DFT results

## tetragonal zirconia
GW (G0W0 from PBE) results
computed energy gap: 5.6 eV
experimental value: band gap 5.8 eV (tetragonal)

## Nb4MoCN4 (R3m)
optB86b-vdW results
D(E) averaged from about 0.2 eV below to about 0.2 eV above E_F: 0.462 states/eV per atom

## Ba3Ti2SnO9 (P4/mmm), +2.4% biaxial strain in the (100) plane, other dimensions held
rigid-ion Morse (force field) results
E_strain: 15.84 meV atom⁻¹
avg. in-plane stress (+ = tension): 7.479 GPa

## HfSi2N4 (Imma)
PBE0@PBE results
computed minimum direct band gap: 2.579 eV

## ZrWN2 (P-6m2)
PBEsol results
formation enthalpy: -1.1 eV atom⁻¹

## MnTaNbO6 (P42nm)
PBEsol results
formation enthalpy: -2.5 eV atom⁻¹

## Fe3CrO6 (R3), -2% biaxial strain in the (0001) plane
PBE results
unit cell dimension a: 4.917 Å
c-axis length: 14.07 Å
mass density: 5.336 g/cm3
average distance from each atom to its closest neighbor: 1.918 Å
min. Cr–1NN distance: 1.914 Å
maximum first-shell Cr–neighbour separation r_max: 1.996 Å

## LiInHf2O6 (Pmm2), at 3 GPa
PET-OMat-S (machine-learned potential) results
mean atomic volume: 14 Å³ per atom

## AlCl2 (Pnna), on the lattice of GaCl2
PBE results
computed energy gap: 3.3 eV

## MnFeNiO4 (Imma), +1.6% uniaxial strain along [100]
PBEsol results
unit cell dimension a: 5.808 Å
b lattice parameter: 5.918 Å
c-axis length: 8.065 Å
mass density: 5.594 g/cm3
average distance from each atom to its closest neighbor: 1.912 Å
min. Fe–1NN distance: 1.885 Å

## MgSrS2 (P4/mmm)
revTPSS results
remark: doubtful: it includes the strain energy of another functional's geometry
formation enthalpy: -1.7 eV atom⁻¹

## NbSeTe, 2D sheet
HSE03 results
computed energy gap: 0.0 eV

## PbSnAsBi (R3m)
PBE results
formation enthalpy: 0.1 eV atom⁻¹

## ZrHf (R-3m)
PBE results
remark: without LO-TO splitting
highest-frequency Γ mode without LO–TO splitting: 123 1/cm

## pyrite-type nickel diarsenide
PBE results
mean atomic volume: 16 Å³ per atom
experimental value: volume 16.01 Å³/atom (diffraction)

## L12 Rh3Hf
r²SCAN results
mean atomic volume: 15 Å³ per atom
experimental value: volume 14.96 Å³/atom (diffraction)

## Ga5P3As2 (R3m), on the lattice of In5P3As2
PBEsol results
computed energy gap: 0.0 eV
experimental value: unstrained GaAs0.4P0.6 (alloy, F-43m): band gap 2.1 eV (300 K)

## CaH2O2, 2D sheet, +3% biaxial strain in its plane
PBE results
minimum optical phonon frequency ω_min at the Γ point (imaginary modes negative): 219.2 1/cm

## V3WAs4 (P-3m1)
PBE results
remark: doubtful: it includes the strain energy of another functional's geometry
formation enthalpy: -0.3 eV atom⁻¹

## PtFe2Ru (P4/mmm)
PBEsol results
D(E) averaged from about 0.4 eV below to about 0.4 eV above E_F: 1.030 states/eV per atom
largest atomic spin magnetic moment: 2.496 Bohr magnetons

## barium manganite (P63mc), +1.5% biaxial strain in the (0001) plane
PBEsol results
unit cell dimension a: 5.725 Å
c-axis length: 4.862 Å
mass density: 5.781 g/cm3
average distance from each atom to its closest neighbor: 2.083 Å
min. Ba–1NN distance: 2.822 Å
maximum first-shell Ba–neighbour separation r_max: 3.630 Å
experimental value: unstrained BaMnO3 (α, BaNiO3 type, P63mc): a = 5.672 Å (X-ray diffraction), density 6.06 g/cm³ (pycnometry)

## ZnCd2MgO4 (Cm), at 15 GPa
HSE06@PBE results
computed minimum direct band gap: 2.308 eV

## 1T-hafnium disulfide, +3.38% shear strain between [1-100] and [0001]
PBE+D3(BJ) results
remark: doubtful
m_e*: 0.54 m_e

## trigonal lithium niobate
PW91 results
computed energy gap: 3.5 eV
experimental value: optical gap 3.8 eV (single crystal, onset of fundamental absorption, approximate)